Computed values

Calculations on CrPt (Pmma) with r²SCAN yield a unit cell dimension a of 4.422 Å, a lattice parameter b of 2.754 Å, a c of 4.765 Å, a volumetric mass density of 14.14 g/cm³, a mean nearest-neighbour distance of 2.688 Å and a minimum first-shell coordination distance d_min of Pt of 2.688 Å. With r²SCAN, we obtain for In₃As₂Sb (P3̄m1) (uniaxial [0001] strain of -2.4%) a unit cell dimension a of 4.099 Å, a c of 10.13 Å, a volumetric mass density of 6.940 g/cm³, a mean nearest-neighbour distance of 2.860 Å, a minimum first-shell coordination distance d_min of Sb of 3.053 Å and a largest Sb–ligand distance in the first coordination shell of 3.053 Å. With rev-vdW-DF2, we obtain for W₂VSnSe₈ (P3m1) a unit cell dimension a of 3.491 Å, a c of 24.93 Å, a volumetric mass density of 7.378 g/cm³ and a mean nearest-neighbour distance of 2.583 Å. Calculations on cubic double perovskite Sr₂AlNbO₆ (uniaxial [111] strain of +1.2%) with HSE yield a unit cell dimension a of 7.788 Å, a volumetric mass density of 5.500 g/cm³, a mean nearest-neighbour distance of 2.089 Å, a minimum first-shell coordination distance d_min of Sr of 2.740 Å, a largest Sr–ligand distance in the first coordination shell of 2.774 Å and an average transverse strain of -0.255 %. In the lab, unstrained Sr2AlNbO6 (Fm-3m) shows a = 7.786 Å (experimental cell edge). With r²SCAN, we obtain for Ti₅Ta (P6̄2m) a unit cell dimension a of 5.077 Å, a c of 4.700 Å, a volumetric mass density of 6.653 g/cm³, a mean nearest-neighbour distance of 2.892 Å, a minimum first-shell coordination distance d_min of Ta of 2.888 Å and a largest Ta–ligand distance in the first coordination shell of 2.931 Å. Calculations on MgIn2Te4 (I422) (at 4 GPa) with r²SCAN yield a unit cell dimension a of 7.752 Å, a c of 6.909 Å, a volumetric mass density of 6.114 g/cm³, a mean nearest-neighbour distance of 2.854 Å and a ⟨dNN⟩ (In site, 4-fold coordination) of 2.782 Å. Measurements on MgIn2Te4 (β-Cu2HgI4 type, I-42m) at ambient pressure find a density of 5.39 g/cm³. Calculations on CaV₄O₁₀ (Pmm2) (magnetic ordering: ferromagnetic) with r²SCAN yield a unit cell dimension a of 3.596 Å, a lattice parameter b of 11.30 Å, a c of 4.726 Å, a volumetric mass density of 3.492 g/cm³ and a mean nearest-neighbour distance of 1.776 Å. Calculations on CaCu₄P₂ (R3̄m) with r²SCAN yield a unit cell dimension a of 3.998 Å, a c of 22.39 Å, a volumetric mass density of 5.726 g/cm³ and a mean nearest-neighbour distance of 2.425 Å.